compound, space group, case, theory, remark, result, expt.
wurtzite AlSb, -, -, MACE-MPA-0+D3(BJ) (machine-learned potential), -, average volume per atom 29 Å3/atom, AlSb (F-43m): volume 28.86 Å³/atom (diffraction)
La2MnAlO6, P4/mmm, -, vdW-DF-cx, doubtful, density of states within about 0.2 eV of the Fermi energy 0.163 states/eV per atom; spin polarisation near the Fermi level -27.41 %, -
Mg2ZnO3, C2/m, -3% biaxial strain in the (001) plane, PET-MAD-S 1.6+D3(BJ) (machine-learned potential), -, E_strain 20.40 meV per atom; direction-averaged in-plane stress σ_ip (positive for tension) -12.32 GPa, -
MgTiO3, P4mm, at 5 GPa, DFT-LDA, -, (V − V_0)/V_0 -5.426 %, -
B6N5P, R32, -, rev-vdW-DF2, -, E_f -0.9 eV per atom, -
Li2Sr, Fd-3m, -, PET-OMat-S (machine-learned potential), without LO-TO splitting, ω_max(Γ) 247 cm⁻¹, -
NiPS3, C2/m, -, PBE+D3(BJ), not the ground state, lattice parameter a 5.763 Å; unit-cell edge length b 9.972 Å; length of lattice vector c 6.454 Å; crystal density 3.489 g/cm³; average nearest-neighbor distance ⟨d_NN⟩ 2.120 Å; cell angle beta (conventional cell) 107.4 degrees, a = 5.81 Å (on the paper's own axes)
InGa3N4, P3m1, +0.5% biaxial strain in the (0001) plane, PBE0@PBE, -, calculated energy band gap 2.3 eV, "InGa3N4 (alloy, P63mc): band gap 2.55 eV (film, 105 nm, 295 K, optical transmission)"
Sn2GeC, P3m1, -, DFT (PBEsol), -, average volume per atom 22 Å3/atom, -
YSc2N3, Immm, -0.5% uniaxial strain along [100], r2SCAN meta-GGA, -, frequency of the lowest Γ-point optical mode (negative values denote imaginary frequencies) 170.6 cm⁻¹, -
L12 Pt3Fe, -, -, DFT (PBEsol), not the ground state, Debye temperature from elastic constants 307.8 K, -
Sc2Zr2Al3, P6/mmm, -, PET-MAD-S 1.6 (machine-learned potential), -, frequency of the lowest Γ-point optical mode (negative values denote imaginary frequencies) 129.4 cm⁻¹, -